First-principles data

formula & symmetry & system & functional & remark & result & experiment \\
\hline
B19 IrW & Pmma, #51 & +1.6% (001) biaxial strain & DFT (LDA) & - & mean atomic volume 14.9 Å^3/atom & unstrained IrW (Pmma): volume = 14.78 Å³/atom (diffraction) \\
tetragonal In2Ni & P4/mmm, #123 & - & PET-OMat-S (machine-learned potential) & without LO-TO splitting & highest phonon wavenumber at q = 0 (without LO–TO splitting) 197 cm^-1 & - \\
tetragonal As2B3InSb2 & P-4m2, #115 & at the lattice parameters of InB3P2Sb2 & DFT-r2SCAN & - & average nearest-neighbor distance 2.216 Å; mean distance between the arsenic site and the 2 closest atoms 2.126 Å & - \\
AuGeTe4 & C2/m & +2.4% biaxial strain in the (010) plane & MACE-MPA-0 (machine-learned potential) & - & mean atomic volume 29.2 Å^3/atom & - \\
orthorhombic InS & Pnnm, #58 & -3.6% (100) biaxial strain, out-of-plane dimension fixed & DFT-r2SCAN & - & average nearest-neighbor distance 2.490 Å; minimum first-shell distance around S 2.490 Å; first-shell S bond distance (max.) 2.532 Å & - \\
15R-ZnS & R3m & - & DFT-PBEsol & doubtful: a label or description may not fit the structure that was computed & computed bandgap 2.14 eV & ZnS (F-43m): band gap = 3.7 eV (295 K, optical transmission) \\
tetragonal O4SiSr2 & I4/mmm, #139 & - & SevenNet-l3i5 (machine-learned potential) & without LO-TO splitting & highest phonon wavenumber at q = 0 (without LO–TO splitting) 579 cm^-1 & - \\
tetragonal GaMgPd2 & P4/mmm, #123 & - & SevenNet-l3i5 (machine-learned potential) & without LO-TO splitting & highest phonon wavenumber at q = 0 (without LO–TO splitting) 257 cm^-1 & - \\